Simulation summary

formula & symmetry & case & observed & method & remark & result \\
\hline
n = 3 Ruddlesden–Popper Sr$_{4}$Ti$_{3}$O$_{10}$ & - & temperature: 300 & - & Boltzmann equation in the hybrid HSE06 & - & HSE06-BTE ⟨κ$_{l}$⟩ at 300 K 3.80 W m-1 K-1; lowest principal lattice thermal conductivity (LTC) at 300 K from an HSE06 phonon BTE calculation 2.00 W m-1 K-1; lattice thermal conductivity anisotropy ratio κ$_{max}$/κ$_{min}$ at 300 K (BTE, HSE06) 2.36; HSE06-BTE average phonon linewidth normalized by frequency at 300 K 5.80 %; relative coherence contribution to the lattice thermal conductivity at 300 K (BTE, HSE06) 30.00 % \\
CuNiMnO$_{4}$ & Imma & - & - & Boltzmann equation in the hybrid HSE06 & without scattering by spins, k-mesh untested & lattice thermal conductivity anisotropy ratio κ$_{max}$/κ$_{min}$ at 300 K (BTE, HSE06) 2.36; lowest principal lattice thermal conductivity (LTC) at 300 K from an HSE06 phonon BTE calculation 3.52 W m-1 K-1; HSE06-BTE ⟨κ$_{l}$⟩ at 300 K 5.55 W m-1 K-1; average lattice thermal conductivity at 300 K for a grain size of 20 nm (HSE06) 2.97 W m-1 K-1 \\
PbY2Te4 & Pnma & - & - & DFT-HSE06 & - & volume per atom 34.2 Å³ per atom \\
Sn$_{2}$O$_{3}$ & R$\bar{3}$ & - & - & optB86b-vdW & - & net spin moment 0.00 μB per atom \\
CaCd$_{2}$Se$_{3}$ & Imm2 & - & - & Boltzmann equation in r2SCAN+rVV10 & - & coherence fraction κ$_{C}$/(κ$_{P}$ + κ$_{C}$) at 300 K from r2SCAN BTE calculations 4.65 %; lattice thermal conductivity anisotropy ratio κ$_{max}$/κ$_{min}$ at 300 K (BTE, r2SCAN) 1.81; lattice thermal conductivity along the least conductive direction at 300 K (dispersion-corrected r2SCAN) 1.61 W m-1 K-1; average relative linewidth ⟨Γ/ω⟩ at 300 K from the r2SCAN phonon Boltzmann equation 2.86 %; r2SCAN BTE lattice thermal conductivity at 300 K, averaged over x, y and z 2.08 W m-1 K-1 \\
CdGaAsS & R3m & - & - & r2SCAN+rVV10 & - & bulk modulus B 68 GPa \\
Li2BaGeTe4 & I-42m & - & - & DFT-HSE06 & - & HSE06 lattice thermal conductivity in the a direction at 300 K from the phonon BTE 1.69 W m-1 K-1; bb component of the lattice thermal conductivity tensor at 300 K (BTE with HSE06 force constants) 1.69 W m-1 K-1; lattice thermal conductivity along the c axis at 300 K (BTE, HSE06) 1.23 W m-1 K-1; mean free path above which phonons carry half of the heat at 300 K (Boltzmann transport, HSE06) 16.5 nm; mean lattice contribution to the thermal conductivity at 300 K with all elements monoisotopic (Boltzmann equation, HSE06) 1.56 W m-1 K-1; proportion of heat-carrying phonon scattering due to 4-phonon interactions at 300 K (Peierls-Boltzmann equation, HSE06 hybrid functional) 11.3 % \\
LaPd$_{2}$In & P6$_{3}$/mmc & - & volume 21.84 Å³/atom (293 K, diffraction) & DFT-r2SCAN & - & volume per atom 22.1 Å³ per atom \\
B20 RuGe & P213 & - & - & a calculation of effective masses (r2SCAN on HSE06's structure, without spin-orbit coupling) & - & energy separation between the CBM and the opposite-spin conduction band edge 0.00 eV; CB to CB+1 separation ΔE at the CBM k-point 0.50 eV; minimum VB1–VB2 splitting over states near the VBM 0.15 eV; effective hole mass m$_{h}$* along the direction of smallest mass 2.01 m_e; hole effective mass in the heaviest direction 2.01 m_e; magnitude of the exchange splitting of the valence band edge 0.00 eV \\
FeRh$_{2}$Se$_{4}$ & C2/m & - & - & DFT-r2SCAN & - & shear modulus G 37 GPa; Young modulus 96 GPa \\
Sc$_{3}$Hf$_{2}$Pb$_{3}$ & P6$_{3}$/mcm & - & - & DFT-r2SCAN & - & density ρ 9.77 g cm⁻³; formation energy with respect to competing phases 31 meV per atom; cohesive energy (E$_{coh}$) 4.57 eV/atom; electronic density of states at the Fermi level N(E$_{F}$) 0.72 per eV per atom \\
La$_{2}$CuBi$_{4}$ & P$\bar{4}$m2 & - & - & r2SCAN+rVV10 & - & net spin moment 0.00 μB per atom \\